| formula | space group | theory | volume [Å³/atom] | experimental value |
|---|---|---|---|---|
| 3R-ZrCl2 | R3m | PET-OMATPES (a learned potential that was trained on r²SCAN), at its own relaxed structure and not DFT's | 23 | volume 21.33 Å³/atom (diffraction) |
| B20 CoSi | P2<sub>1</sub>3, No. 198 | PET-OMat (a learned potential that was trained on PBE), at its own relaxed structure and not DFT's | 11 | - |
| Bi<sub>4</sub>Ge<sub>3</sub>O<sub>12</sub> | I-43d, No. 220 | LDA | 15 | volume 15.34 Å³/atom (diffraction) |
| beta-FeB | - | GGA-PBEsol | 8 | volume 8.23 Å³/atom (300 K, diffraction) |
| AlB2-type VB<sub>2</sub> | - | optB86b-vdW | 8 | volume 7.93 Å³/atom (295 K, diffraction) |
| α-Li<sub>3</sub>N | - | PBE0 | 11 | volume 11.36 Å³/atom (diffraction) |
| copper hydride (CuH) | P6<sub>3</sub>mc, No. 186 | PBE0 | 8 | volume 8.36 Å³/atom (diffraction) |
| cubanite (CuFe2S3) | Pnma | LAK | 20 | volume 18.65 Å³/atom (diffraction) |
| barium yttrium indium telluride (Ba<sub>2</sub>YInTe<sub>5</sub>) | Cmc2<sub>1</sub>, No. 36 | BLYP | 40 | volume 35.49 Å³/atom (153 K, diffraction) |
| gallium arsenide (GaAs) | - | GGA-PBE | 24 | volume 22.59 Å³/atom (diffraction) |
| thallium bismuth telluride (TlBiTe<sub>2</sub>) | R-3m, No. 166 | PBE+D3 | 34 | - |
| NbPt<sub>3</sub> intermetallic | P2<sub>1</sub>/m, No. 11 | OFR2 | 15 | volume 15.35 Å³/atom (diffraction) |
| Hf<sub>2</sub>Au intermetallic | I4/mmm, No. 139 | r²SCAN | 20 | volume 20.19 Å³/atom (diffraction) |
| L21 Cu<sub>2</sub>MnIn | - | r²SCAN | 15 | volume 15.02 Å³/atom (diffraction) |
| chalcopyrite CdSiP<sub>2</sub> | - | vdW-DF2 | 23 | - |
| Si | - | GGA-PBE | 20 | volume 20.02 Å³/atom (298 K, diffraction) |